| crystal | symmetry | case | theory | average volume per atom [A^3/atom] | experiment |
|---|---|---|---|---|---|
| ordered Rb0.5Na0.5BO2 | P2_1/m | - | r²SCAN+rVV10 | 14.1 | - |
| Ag4F5Na | I4/m | - | r2SCAN meta-GGA | 13.7 | - |
| GeO6Rb2Te | R3 | - | r2SCAN meta-GGA | 15.5 | - |
| Gd3HgN | Pm-3m | - | r2SCAN meta-GGA | 22.8 | - |
| Mn2O3Rb | C222_1 | - | r²SCAN+U | 16.0 | - |
| CaGdMg6 | Fm-3m | - | r2SCAN meta-GGA | 26.3 | - |
| Ag4Al2Si3O10 | Pmm2 | - | r2SCAN meta-GGA | 17.3 | - |
| As3Fe2Mn | P6_3/mcm | - | DFT (PBE) | 14.7 | - |
| La3Fe2Ta2O12 | P1 | - | DFT (PBE) | 13.4 | - |
| La2PdH3O2 | C2/m | - | r2SCAN meta-GGA | 14.0 | - |
| RhSiSr | P2_13 | - | r2SCAN meta-GGA | 22.6 | - |
| LiO2Tl | R-3m | - | r²SCAN+rVV10 | 11.7 | - |
| C4SiTa5 | P-6m2 | spin polarisation off | DFT (PBE) | 12.2 | - |
| Fe23Hf9Zr4 | P31m | - | r2SCAN meta-GGA | 14.9 | - |
| MgNaP | P-62m | - | r²SCAN+rVV10 | 19.6 | - |
| O4ReSi | Cmcm | - | r2SCAN meta-GGA | 11.3 | - |
| Ce3O12Sc4 | R3 | - | r2SCAN meta-GGA | 12.9 | - |
| MgRb2S4Si | C2 | - | r²SCAN+rVV10 | 28.0 | - |
| BiLiO2 | I4mm | - | r2SCAN meta-GGA | 16.9 | BiLiO2 (Ibam): volume = 14.51 Å³/atom (diffraction) |
| MnCrO4 (manganese chromate) | I4_1/a | - | r²SCAN+U | 9.4 | MnCrO4 (Cmcm): volume = 12.84 Å³/atom (298 K, diffraction) |
| Cs2Pd3S2Tl | P-3m1 | - | r2SCAN meta-GGA | 30.8 | - |
| Lu2B3 | R-3m | - | r2SCAN meta-GGA | 12.8 | - |
| La2Ni14Si3 | R32 | - | r2SCAN meta-GGA | 12.8 | - |
| Ag2MnGaTe4 | P2221 | - | r2SCAN meta-GGA | 30.8 | - |
| NaO4Ti2 | P2_1/m | - | r²SCAN+U | 12.5 | NaO4Ti2 (Pnma): volume = 10.51 Å³/atom (diffraction) |
| CrF3 | Fddd | - | r²SCAN+U | 12.2 | - |
| wolframite nickel tungstate | - | - | r²SCAN+rVV10 | 10.5 | volume = 10.65 Å³/atom (diffraction) |
| KBiF6 | P42/mcm | - | r2SCAN meta-GGA | 17.6 | KBiF6 (P-4c2): volume = 17.33 Å³/atom (diffraction) |
| Cs4F11Ni2Tl3 | I4/mmm | - | r²SCAN+U | 19.8 | - |
| Rh3Si | Pnma | - | r2SCAN meta-GGA | 13.3 | - |
| In4NbS2 | P3m1 | - | r2SCAN meta-GGA | 23.4 | - |
| PbSn3 | P-6m2 | - | DFT (PBEsol) | 30.3 | - |